Q: What does GGA-PBEsol give for Gd₂Mo₂O₇ (Fd3̄m) (-0.5% uniaxial strain along [001])?
A: The calculated band gap is 0.00 eV.

Task: estimate the LDA result for Ge₂SbPO (Cm) (-1.5% biaxial strain in the (100) plane).
Answer: calculated band gap 0.00 eV

In experiments on BaSnO3 (Pm-3m), the band gap is 2.97 eV (cubic perovskite, single crystal, 300 K, STEM-EELS).
Q: What does GGA-PBE give for cubic BaSnO₃?
A: The calculated band gap is 0.16 eV.

Task: estimate the LDA result for WMoS2Te2 (P3m1) (-0.8% uniaxial strain along [1-100]) (remark: doubtful: the gap is so narrow that the bands may be crossed or inverted).
Answer: calculated band gap 0.14 eV

In the lab, Se (P3221) shows a band gap of 1.74 eV.
Task: estimate the PBEsol+D3(BJ) result for trigonal Se (P3₂21).
Answer: calculated band gap 0.37 eV

Task: estimate the HSE result for Ge2SbGaS5 (P3m1).
Answer: calculated band gap 0.57 eV

Q: What does LDA+SOC give for 4H-GeC (P6₃mc) (-2% biaxial strain in the (0001) plane)?
A: The calculated band gap is 1.98 eV.

Task: estimate the vdW-DF result for ordered Sn₀.₇₅Ge₀.₂₅SSe (P3̄m1).
Answer: calculated band gap 0.20 eV

In the lab, unstrained RbF (Fm-3m) shows a band gap of 10.3 eV.
Task: estimate the GGA-PBE result for RbF (Fm3̄m) (-1% uniaxial strain along [110]).
Answer: calculated band gap 5.62 eV

Q: What does GGA-PBEsol give for Ti5WC3 (Cm) (+2.25% shear strain between [010] and [100])?
A: The calculated band gap is 0.00 eV.

Task: estimate the HSE06@PBE result for BaFI (P4/nmm) (on the lattice of BaFBr).
Answer: calculated band gap 4.37 eV

Task: estimate the GGA-PBE result for Co2N3 (P-3m1).
Answer: calculated band gap 0.00 eV

Q: What does HSE06@PBE give for ordered GaP₀.₁₂₅As₀.₇₅Sb₀.₁₂₅ (Pmm2) (+1% biaxial strain in the (001) plane)?
A: The calculated band gap is 0.98 eV.

Experiment gives unstrained SnSe2 (1T layered hexagonal (trigonal), P-3m1) a band gap of 1.0 eV (optical absorption).
Task: estimate the GW (G0W0@PBE) result for 1T-SnSe₂ (P3̄m1) (+1% uniaxial strain along [1-100]).
Answer: calculated band gap 0.66 eV

Task: estimate the HSE06@PBE result for PbH₂GeO₄ (I4̄2d).
Answer: calculated band gap 5.20 eV

Q: What does GGA-PBEsol give for Cd₂SbTaAs₄ (Pmm2)?
A: The calculated band gap is 0.00 eV.